## Ni9PtCo2 [P4/mmm]
PET-OMat-S (machine-learned potential) results
shear modulus (Hill average): 91.86 GPa
Young's modulus (Hill average): 238.6 GPa
elastic constant C11: 273.6 GPa
elastic constant C12: 156.6 GPa
elastic constant C13: 161.2 GPa
elastic constant C33: 272.6 GPa

## TaMoS2Se2 [P3m1], -4.5% biaxial strain in the (0001) plane, other dimensions held
LDA results
density of states within about 0.2 eV of the Fermi level: 0.507 states/eV per atom

## InScAlN3 [Imm2]
PBEsol results
lattice constant a: 3.102 Å
lattice constant b: 4.478 Å
lattice constant c: 9.312 Å
density: 5.875 g/cm³
mean distance to the nearest neighbour: 2.125 Å

## NbSiC2 [P6_3mc], P3m1 configuration, 50% heteroatomic pairs
PBE results
density of states within about 0.4 eV of the Fermi level: 0.407 states/eV per atom

## hexagonal Li3Sb [P63/mmc]
GW (G0W0@PBE) results
calculated band gap: 1.10 eV
experiment: band gap = 1.0 eV (hexagonal, n-type photocathode)

## ordered Sn0.5Ge0.5Se, 2D form, in-plane ε_xx = ε_yy = +2.4%
LAK results
remark: doubtful
ionization potential: 5.15 eV

## SnSSe [C2/m]
LDA (VWN) results
calculated smallest direct gap: 0.883 eV

## C7Si5 [P3m1]
PBEsol results
density of states within about 0.4 eV of the Fermi level: 0.182 states/eV per atom

## Er4EuRh6Sn18 [F-43m]
PBE+U results
formation energy: -0.55 eV/atom

## ordered ZnS0.25Se0.75 [Cm]
revPBE results
remark: doubtful: it includes the strain energy of another functional's geometry
formation energy: -0.63 eV/atom

## Au3Sb [P-6m2]
PBEsol results
formation energy: 0.15 eV/atom

## CsCdI2Br [Fmmm]
HSE06 results
calculated band gap: 2.35 eV

## LaPb3 [Pm-3m]
PBEsol results
bulk modulus: 55 GPa

## bismuth sulfide, 2D form
r2SCAN results
electron affinity: 5.25 eV

## YSc4N5 [I4/mmm]
PBE results
remark: doubtful
lowest optical phonon at the zone centre (negative if imaginary): 93.95 cm⁻¹

## BiBa6Na2AsO12 [R-3]
MACE-MPA-0+D3(BJ) (machine-learned potential) results
shear modulus (Hill average): 40.53 GPa
Young's modulus (Hill average): 103.4 GPa
elastic constant C11: 137.5 GPa
elastic constant C12: 58.13 GPa
elastic constant C13: 40.88 GPa
elastic constant C33: 138.2 GPa

## CoFe3B2 [Fmm2], under biaxial strain of +1.6% in the (010) plane
PBEsol results
calculated band gap: 0.00 eV

## ErGa2 [P6/mmm]
SCAN results
magnetic moment: 0.97 μB/atom

## silica [P6_522], -0.75% axial strain in the [0001] direction
PBEsol results
volume: 18.2 Å³/atom
experiment: unstrained SiO2 (P3121): volume = 12.56 Å³/atom (diffraction)

## Ni5AgF12 [Cmmm]
PBE+U results
largest spin moment on one atom: 1.840 μB

## ruthenium diarsenide [Pnnm], at the lattice parameters of RuP2
r2SCAN results
hole mass (harmonic mean over directions): 0.258 m_e

## AlTlO2 [Fd-3m], at the lattice parameters of CsAlO2
PBEsol results
mean distance to the nearest neighbour: 2.160 Å
mean distance from the Tl site to its 20 nearest neighbours: 3.426 Å

## delafossite CuAlO2 [R-3m]
SevenNet-0 (machine-learned potential) results
volume: 10.2 Å³/atom
experiment: volume = 10.04 Å³/atom (diffraction)

## Ni2Co3Si10 [Immm], under biaxial strain of +2% in the (001) plane
MACE-MPA-0 (machine-learned potential) results
volume: 13.4 Å³/atom